Simulation summary

rhombohedral MgHg$_2$ZnSe$_4$ (R3m, no. 160), +0.8% uniaxial strain along [0001] by DFT (r2SCAN) (remark: without LO-TO splitting) => top optical phonon 296 cm⁻¹
orthorhombic ZnCd$_4$SSe$_4$ (Imm2, no. 44), +3% shear strain between [100] and [010] by DFT (PBEsol) (remark: without LO-TO splitting) => top optical phonon 267 cm⁻¹
tetragonal Ta$_3$VCr$_8$ (P$\bar{4}$m2, no. 115) by DFT (PBEsol) (remark: without LO-TO splitting) => top optical phonon 433 cm⁻¹
orthorhombic SiTe (silicon monotelluride) (Cmc2$_1$, no. 36), -1% biaxial strain in the (010) plane by PET-OMAD-S+D3(BJ) (machine-learned potential) (remark: doubtful: it relaxed to a cell whose proportions differ from the given one's by over 8%; without LO-TO splitting) => top optical phonon 527 cm⁻¹
monoclinic CuCdAlTe$_3$ (Cm, no. 8) by GAM (remark: without LO-TO splitting) => top optical phonon 295 cm⁻¹
Cd2ZnSe3 (I-4m2) by DFT (PBEsol) (remark: without LO-TO splitting) => top optical phonon 205 cm⁻¹
orthorhombic LaYMn$_2$Co$_2$Sb$_4$ (C222, no. 21) by DFT (PBEsol) (remark: without LO-TO splitting) => top optical phonon 264 cm⁻¹
trigonal Zr$_4$STe$_7$ (P3m1, no. 156) by rVV10 (remark: without LO-TO splitting) => top optical phonon 271 cm⁻¹
cubic SrLu$_2$O$_4$ (strontium lutetium oxide) (Fd$\bar{3}$m, no. 227) by DFT (PBEsol) (remark: without LO-TO splitting) => top optical phonon 580 cm⁻¹
tetragonal Au$_2$InGaSe$_4$ (I$\bar{4}$2m, no. 121) by SevenNet-l3i5 (machine-learned potential) (remark: without LO-TO splitting) => top optical phonon 179 cm⁻¹
rhombohedral Y$_2$SeH$_4$ (R$\bar{3}$m, no. 166), on the lattice of Y2SH4 by DFT (r2SCAN) (remark: without LO-TO splitting) => top optical phonon 1267 cm⁻¹
tetragonal MgCd$_3$Te$_4$ (P$\bar{4}$m2, no. 115) by PET-OMAD-S+D3(BJ) (machine-learned potential) (remark: without LO-TO splitting) => top optical phonon 273 cm⁻¹
tetragonal Pd$_3$In$_2$ (I4/mmm, no. 139) by hybrid DFT (HSE06) (remark: without LO-TO splitting) => top optical phonon 169 cm⁻¹
orthorhombic HfTaAl$_2$ (Cmmm, no. 65), on the lattice of TiTaAl2 by DFT (PBEsol) (remark: without LO-TO splitting) => top optical phonon 356 cm⁻¹
Li2Sr2BrCl5 (P1), on the lattice of Li2Ca2BrCl5 by DFT (r2SCAN) (remark: without LO-TO splitting) => top optical phonon 321 cm⁻¹
monoclinic Sr$_2$CaIn$_3$Bi$_6$ (C2/m, no. 12), +1.5% shear strain between [001] and [010] by DFT (r2SCAN) (remark: without LO-TO splitting) => top optical phonon 151 cm⁻¹
CuAu-ordered copper indium disulfide, +1% biaxial strain in the (001) plane, other dimensions held by DFT (r2SCAN) (remark: without LO-TO splitting) => top optical phonon 296 cm⁻¹ [measured: unstrained CuInS2 (I-42d): highest zone-centre phonon 328 cm⁻¹ (infrared spectroscopy)]
monoclinic AlNbO4 (C2/m), +3% uniaxial strain along [010], other dimensions held by DFT (r2SCAN) (remark: without LO-TO splitting) => top optical phonon 919 cm⁻¹
purple gold (AuAl$_2$) by DFT (PBEsol) (remark: without LO-TO splitting) => top optical phonon 267 cm⁻¹
monoclinic Cu$_2$CdSnSSe$_3$ (Cm, no. 8), +3% uniaxial strain along [010] by DFT (LDA) (remark: without LO-TO splitting) => top optical phonon 308 cm⁻¹
tetragonal CuAuZnGeSe$_4$ (I$\bar{4}$, no. 82) by PET-MAD-S 1.6 (machine-learned potential) (remark: without LO-TO splitting) => top optical phonon 233 cm⁻¹
TiBaN2 (P4/nmm, no. 129) by GAM (remark: without LO-TO splitting) => top optical phonon 759 cm⁻¹
tetragonal MgHg$_2$MnTe$_4$ (P$\bar{4}$m2, no. 115) by hybrid DFT (HSE06) (remark: not the ground state; without LO-TO splitting) => top optical phonon 265 cm⁻¹
orthorhombic CuSiO$_3$ (copper(II) metasilicate) (Pmma, no. 51) by PET-OMat-S+D3(BJ) (machine-learned potential) (remark: not the ground state; without LO-TO splitting) => top optical phonon 958 cm⁻¹
orthorhombic In$_3$AlP$_3$As (Amm2, no. 38), +2.4% biaxial strain in the (010) plane by DFT (r2SCAN) (remark: without LO-TO splitting) => top optical phonon 389 cm⁻¹
monoclinic BeCdSn$_2$SbAs$_3$ (Cm, no. 8), -2.4% biaxial strain in the (001) plane by SevenNet-0 (machine-learned potential) (remark: without LO-TO splitting) => top optical phonon 430 cm⁻¹
WC-type molybdenum monocarbide by PET-OMAD-S (machine-learned potential) (remark: without LO-TO splitting) => top optical phonon 589 cm⁻¹
rhombohedral HfSn$_2$S$_6$ (R$\bar{3}$, no. 148) by rVV10 (remark: without LO-TO splitting) => top optical phonon 311 cm⁻¹
tetragonal GaP (gallium(III) phosphide) (I4/m, no. 87), at 1 GPa by DFT (PBEsol) (remark: without LO-TO splitting) => top optical phonon 400 cm⁻¹ [measured: GaP (zinc blende, F-43m) at ambient pressure: highest zone-centre phonon 367 cm⁻¹ (Raman spectroscopy)]
orthorhombic PtNO$_2$F$_6$ (Cmmm, no. 65), at 6 GPa by rVV10 (remark: without LO-TO splitting) => top optical phonon 2323 cm⁻¹
rhombohedral Sc$_4$S (R$\bar{3}$m, no. 166), at 1 GPa by DFT (r2SCAN) (remark: without LO-TO splitting) => top optical phonon 348 cm⁻¹
monoclinic Ta$_{10}$VCr (C2/m, no. 12) by PET-OMat-S (machine-learned potential) (remark: without LO-TO splitting) => top optical phonon 208 cm⁻¹